Computed values

[EAM (force field)] TiMoCo4 (F-43m): bulk modulus = 166 GPa
[GGA-PBEsol] Sc2GaN3 (P-3m1), on the lattice of Sc2AlN3: bulk modulus = 250 GPa
[r²SCAN] NiAl₂ (#71): bulk modulus = 141 GPa
[MACE-MPA-0 (machine-learned potential)] Mg₂GeZnO₄ (#123): bulk modulus = 136 GPa
[PET-OMat-S (machine-learned potential)] Mo2W3N5 (P-6m2): bulk modulus = 352 GPa
[MACE-MPA-0 (machine-learned potential)] NbMo₂ (#69): bulk modulus = 275 GPa
[PET-OMat-S (machine-learned potential)] Co₂PtNi (#47): bulk modulus = 179 GPa
[GFN1-xTB (tight binding)] Pd (Fm-3m): bulk modulus = 150 GPa [experimental value: bulk modulus 189 GPa (fcc, 293 K, adiabatic)]
[PET-OMat-S (machine-learned potential)] InB₅P₆ (#8): bulk modulus = 122 GPa
[rigid-ion Morse (force field)] Mg2GeSiO6 (R3): bulk modulus = 194 GPa
[PET-MAD-S 1.6 (machine-learned potential)] fluorite-type PtAl₂: bulk modulus = 126 GPa
[GGA-PBE] IrSb₃ (#204), fixed CoSb₃ cell: bulk modulus = 150 GPa [experimental value: IrSb3 (skutterudite, Im-3): bulk modulus 105 GPa (powder, 298 K, Birch fit below 10 GPa, B0' fixed at 6, high-pressure XRD)]
[GGA-PBE] GaAlSbBi (P3m1): bulk modulus = 41 GPa
[GGA-PBE] CsPbClI₂ (#47): bulk modulus = 15 GPa
[PET-OMAD-S (machine-learned potential)] Ta2V3MoC6 (P3m1): bulk modulus = 301 GPa
[r2SCAN+rVV10] L12 TaIr₃: bulk modulus = 361 GPa
[PET-OMAD-S+D3(BJ) (machine-learned potential)] In2GaAl3N6 (P3m1): bulk modulus = 232 GPa
[PET-OMat-S (machine-learned potential)] Co₂Pd₂Mn (#160): bulk modulus = 145 GPa
[PET-OMat-S (machine-learned potential)] HfGeO₄ (#119): bulk modulus = 174 GPa [experimental value: HfGeO4 (I41/a): bulk modulus 242 GPa (high-pressure angle-dispersive powder X-ray diffraction)]
[GGA-PBEsol] GaP (Pa-3): bulk modulus = 81 GPa [experimental value: GaP (F-43m): bulk modulus 91.43 GPa]
[MACE-MPA-0 (machine-learned potential)] PdPt₃Ge₂Si₂ (#6): bulk modulus = 155 GPa
[PET-OMat-S (machine-learned potential)] CuMnV2Se7 (C2): bulk modulus = 36 GPa
[PBE+D3(BJ)] Al₄Te₂SeS (#156): bulk modulus = 29 GPa
[MACE-MPA-0 (machine-learned potential)] rock-salt YBi: bulk modulus = 52 GPa
[GGA-PBEsol] Sr₂HfTiO₆ (#38): bulk modulus = 152 GPa
[MACE-MPA-0 (machine-learned potential)] Cd₄Sn₂SiGeO₁₂ (#148): bulk modulus = 173 GPa
[GGA-PBEsol] InBPAs (#160): bulk modulus = 82 GPa
[LDA] YSc₂InN₄ (#119): bulk modulus = 198 GPa
[MACE-MPA-0+D3(BJ) (machine-learned potential)] ZnHfO3 (R3c): bulk modulus = 126 GPa
[r2SCAN+rVV10] YGa₂AlN₄ (#10), fixed YSc₂AlN₄ cell: bulk modulus = 126 GPa
[PET-OMAD-S (machine-learned potential)] HfTiCN (#156): bulk modulus = 235 GPa
[SevenNet-l3i5 (machine-learned potential)] Au2AgSn (P-6m2): bulk modulus = 71 GPa